At the LDA level, Hf2Ti2NbN5 in R-3m, rhombohedral (remark: doubtful: it includes the strain energy of another functional's geometry) shows a formation energy from the elements of -2.23 eV/atom.
According to PBEsol, BeHg3STe3 in Amm2, orthorhombic has a formation energy from the elements of -0.18 eV/atom.
At the PBEsol level, B2Al5As4Bi3 in R3m shows a formation energy from the elements of 0.16 eV/atom.
According to PBEsol, AgGe2P3 in Imm2, orthorhombic has a formation energy from the elements of 0.00 eV/atom.
According to MS-PBEl, Y2ScIrGa3Sn2 in Amm2 (remark: doubtful: it includes the strain energy of another functional's geometry) has a formation energy from the elements of -0.75 eV/atom.
According to PBEsol, La2Si2O7 in C2/m has a formation energy from the elements of -3.27 eV/atom.
According to SevenNet-l3i5 (machine-learned potential), Ti2Co3Al in R-3m, rhombohedral has a formation energy from the elements of -0.45 eV/atom.
According to PET-OMat-S (machine-learned potential), AlGa5N5As in P-6m2, hexagonal (remark: doubtful: it includes the strain energy of another functional's geometry) has a formation energy from the elements of 0.20 eV/atom.
According to OFR2, Ti2VPtN in P4/mmm, tetragonal has a formation energy from the elements of -1.19 eV/atom.
According to PET-OMAD-S (machine-learned potential), IrGe in Pnma, orthorhombic has a formation energy from the elements of -0.34 eV/atom. Experimentally, IrGe (Pnma) has a formation enthalpy of -66.21 kJ/mol (direct synthesis calorimetry).
According to HSE06, La4Pd5In in P4/mmm has a formation energy from the elements of -0.83 eV/atom.
At the PBEsol level, Ti2MnCdC in P4/mmm, tetragonal shows a formation energy from the elements of -0.34 eV/atom.
At the PBEsol level, Ca2TiSnO6 in Fm-3m, cubic shows a formation energy from the elements of -2.66 eV/atom.
At the BLYP level, KBaP in F-43m shows a formation energy from the elements of -0.94 eV/atom.
At the MACE-MPA-0 (machine-learned potential) level, SmMnGe in P4/nmm, tetragonal shows a formation energy from the elements of -0.51 eV/atom.
At the r2SCAN+D3(BJ)-ATM level, HfVPt2Se8 in P2/m, monoclinic (FM ordering) shows a formation energy from the elements of -0.74 eV/atom.
According to r2SCAN+D3(BJ), Ni5AlSe2 in I4/mmm, tetragonal has a formation energy from the elements of -0.44 eV/atom.
According to rVV10, CH3Cl in P2_1/c, monoclinic has a formation energy from the elements of -0.33 eV/atom.
According to RPA@r2SCAN, Heusler TiRu2Al in Fm-3m, cubic has a formation energy from the elements of -0.75 eV/atom.
At the MACE-MPA-0 (machine-learned potential) level, K2TlPO4 in Imm2, orthorhombic shows a formation energy from the elements of -2.09 eV/atom.
At the vdW-DF level, Nb2MoSe4Te2 in P3m1, trigonal (remark: doubtful: it includes the strain energy of another functional's geometry) shows a formation energy from the elements of -0.61 eV/atom.
According to PBEsol, PdAu5Ga2Bi2 in P3m1, trigonal has a formation energy from the elements of -0.09 eV/atom.
According to optB88-vdW, Ta3ReS6Se2 in Imm2, orthorhombic (remark: doubtful: it includes the strain energy of another functional's geometry) has a formation energy from the elements of -1.06 eV/atom.
According to PBEsol, GdRhGa in P-62m, hexagonal has a formation energy from the elements of -0.86 eV/atom.
According to r2SCAN, ordered Sn1.5Ge1.5C in R3m, rhombohedral has a formation energy from the elements of 0.46 eV/atom.
At the r2SCAN level, HfZrTiN3 in P2/m, monoclinic shows a formation energy from the elements of -1.96 eV/atom.
According to HSE06, TiRhCuSn in F-43m, cubic has a formation energy from the elements of -0.61 eV/atom.
At the SCAN level, Pb3SnS3Te in Amm2, orthorhombic (remark: doubtful: it includes the strain energy of another functional's geometry) shows a formation energy from the elements of -0.45 eV/atom.
At the SevenNet-0 (machine-learned potential) level, Ti5Co4Cu in P4/mmm, tetragonal shows a formation energy from the elements of -0.38 eV/atom.
According to PBEsol, Ca2Nb2O7 in C2/m, monoclinic has a formation energy from the elements of -3.02 eV/atom. In the lab, Ca2Nb2O7 (P21) shows a formation enthalpy of -3346 kJ/mol (298.15 K).
According to PBEsol, SrTiO3 in R-3c has a formation energy from the elements of -3.26 eV/atom. In the lab, SrTiO3 (Pm-3m) shows a formation enthalpy of -1672.4 kJ/mol, or -3.4666 eV/atom (298 K).
According to PBEsol, Ti3Mo5 in P4/mmm has a formation energy from the elements of -0.14 eV/atom.